DFT results

formula	symmetry	case	theory	remark	result	measured
Hf3Ni2Si3	Cmcm	-2% biaxial strain in the (001) plane	DFT-PBEsol	-	unit-cell parameter a 3.735 Å; lattice parameter b 9.541 Å; lattice parameter c 13.00 Å; density 10.57 g/cm3; avg. NN distance rNN 2.415 Å; shortest Ni–neighbor distance in the first coordination shell 2.226 Å	Hf3Ni2Si3 (Cmcm): a = 3.831, b = 9.862, c = 13.003 Å (diffraction, on the paper's own axes); unstrained Hf3Ni2Si3 (orthorhombic, Cmcm): density = 9.97 g/cm³ (X-ray density, X-ray diffraction)
SrNiGa3	Cmcm, No. 63	-	DFT-PBE	-	unit-cell parameter a 6.311 Å; lattice parameter b 10.28 Å; lattice parameter c 6.029 Å	-
KLaTi2O6	P4/mmm, No. 123	-	DFT (LDA)	-	unit-cell parameter a 3.851 Å; lattice parameter c 7.748 Å; density 5.344 g/cm3; avg. NN distance rNN 2.073 Å; shortest K–neighbor distance in the first coordination shell 2.723 Å; first-shell K bond distance (max.) 2.847 Å	-
Ge2C3	R3m, No. 160	-2.25% (0001) biaxial strain	r2SCAN+rVV10	-	unit-cell parameter a 2.808 Å; lattice parameter c 46.68 Å; density 5.665 g/cm3; avg. NN distance rNN 1.762 Å; shortest Ge–neighbor distance in the first coordination shell 1.842 Å; first-shell Ge bond distance (max.) 2.500 Å	-
LuTaO4	P-4m2, No. 115	-	DFT (LDA)	-	unit-cell parameter a 3.504 Å; lattice parameter c 5.163 Å; density 11.00 g/cm3; avg. NN distance rNN 2.061 Å	LuTaO4 (phase not stated): density = 9.75 g/cm³
ScZnAlC2	P-4m2	-	DFT-PBEsol	-	unit-cell parameter a 3.649 Å; lattice parameter c 4.942 Å; density 4.072 g/cm3; avg. NN distance rNN 2.197 Å; shortest Zn–neighbor distance in the first coordination shell 2.193 Å; first-shell Zn bond distance (max.) 2.580 Å	-
perovskite LuCrO3	-	9 GPa	DFT-PBEsol	not the ground state	unit-cell parameter a 5.448 Å; lattice parameter b 7.317 Å; lattice parameter c 5.042 Å; density 9.086 g/cm3; avg. NN distance rNN 1.985 Å; first-shell Lu bond distance (max.) 2.570 Å	LuCrO3 (orthorhombic perovskite (GdFeO3 type), Pnma): a = 5.502, b = 7.481, c = 5.179 Å (295 K, Pnma setting, neutron powder diffraction, on the paper's own axes)
C54 TiSi2	Fddd	-1.2% uniaxial strain along [010]	DFT-PBE	-	unit-cell parameter a 4.806 Å; lattice parameter b 8.163 Å; lattice parameter c 8.574 Å; density 4.109 g/cm3; avg. NN distance rNN 2.542 Å; shortest Si–neighbor distance in the first coordination shell 2.533 Å	TiSi2 (Fddd): a = 4.8, b = 8.268, c = 8.552 Å (diffraction, on the paper's own axes); unstrained TiSi2 (orthorhombic, Fddd): density = 3.9 g/cm³